Within r2SCAN, the (100) facet of Zr3Ga2 (P4/mbm) (thickness t = 7.3 Å) is found to have a work function of 3.78 eV.
A 2D form of WTiTe3Se was studied in LDA (remark: doubtful: it includes the strain energy of another functional's geometry), where its energy of mixing from WTiTe4 and WTiSe4 as such sheets equals -15.35 meV/atom.
Within LDA, the (100) facet of TaWMo (I4mm) (thickness t = 9.5 Å) (remark: doubtful: it includes the strain energy of another functional's geometry) is found to have a surface energy of 4.07 J/m2.
Within r²SCAN+rVV10, neutral antisite Se on the W sublattice (Se_W) in WMoSe3Te (P3m1) (24-atom supercell, elemental reference states) (remark: doubtful: it includes the strain energy of another functional's geometry) is found to have a defect formation energy of 4.00 eV.
Within PBE, B31 RhGe is found to have an energy of formation of -0.54 eV/atom. In experiments on it, the formation enthalpy is -110 kJ/mol (by direct synthesis calorimetry).
Within PBE, a 2D form of HfTe2 is found to have a computed band gap of 0.00 eV.
The (111) surface of cubic SrF2 (Fm-3m) (13.3 Å film) was studied in HSE06, where its computed smallest direct gap equals 8.314 eV.
The neutral F self-interstitial (F_i) in RbKRhF6 (F-43m) (36-atom supercell, elemental reference states) was studied in PBE (remark: doubtful: it includes the strain energy of another functional's geometry), where its defect formation energy equals 0.42 eV.